Computed values

We ran PBE+U on F6 Mg2 Mn2 O1 [Fd-3m] and found that its heat of formation is -3.22 eV per atom. When Mo1 O12 W3 [Pmm2] (-1.5% uniaxial strain along [001]) is calculated with HSE06@PBE, the computed electronic band gap is 2.00 eV. When K1 La1 O6 Ti2 [I-42m] is calculated with PBEsol, the computed lowest direct band-gap energy E_dir is 1.901 eV. When Ge1 O4 Si1 [Cc] (on the lattice of SnSiO4) is calculated with r²SCAN, the electron effective mass is 0.52 m_e. When lead zirconate (PbZrO3) [Pnma] is calculated with PBE, the computed electronic band gap is 2.70 eV. When Lu1 Nb1 O8 Si2 [I-4m2] (-3% biaxial strain in the (001) plane) is calculated with SevenNet-l3i5+D3(BJ) (machine-learned potential), the E_strain is 26.43 meV/atom and the average in-plane stress (tensile positive) is -13.51 GPa. We ran r²SCAN on Ag2 Au1 Sb2 [Aea2] (remark: doubtful: it includes the strain energy of another functional's geometry) and found that its heat of formation is 0.14 eV per atom. We ran LDA on Ga1 In1 Sb2 [P3m1] (-3.6% biaxial strain in the (10-10) plane, other dimensions held) and found that its E_strain is 33.03 meV/atom and its average in-plane stress (tensile positive) is -5.157 GPa. We ran LDA on Fe2 Se1 Te1 [P-6m2] and found that its electronic DOS in a window of about ±0.2 eV centered on the Fermi energy is 0.996 states/eV per atom, its spin polarization P close to the Fermi level is -10.28 % and its max. atomic spin moment m_s is 1.410 μB. We ran PBEsol on hafnium oxide (HfO2) [P4_2/mnm] (on the lattice of TiO2) (remark: without LO-TO splitting) and found that its maximum zone-center phonon frequency (no LO-TO splitting) is 1023 cm⁻¹. When unstrained HfO2 (P21/c) is measured, the highest zone-centre phonon is 773 cm⁻¹ (Raman scattering). We ran PBEsol on Ge1 Si11 [C222] and found that its volume is 15.3 Å3/atom. When Mo1 S8 Ta2 W1 [Pmm2] (+0.8% uniaxial strain along [100]) is calculated with PBE+D3(BJ), the computed electronic band gap is 0.00 eV. We ran PBE on Hg2 Te3 Zn1 [C2] (+0.5% uniaxial strain along [100]) (remark: doubtful) and found that its mean electronic dielectric constant ε_∞ is 13.27 and its direction-averaged n(0) is 3.643. We ran MACE-MPA-0+D3(BJ) (machine-learned potential) on Cd2SSe [Cm] and found that its volume is 27.1 Å3/atom. When MnVO4 [Cmcm] (-3% uniaxial strain along [100]) is calculated with LDA, the total magnetic moment per atom is 0.34 μ_B/atom. When Pd2 Se1 Te1 [P-6m2] (+2% biaxial strain in the (0001) plane, other dimensions held) is calculated with r²SCAN, the computed electronic band gap is 0.00 eV.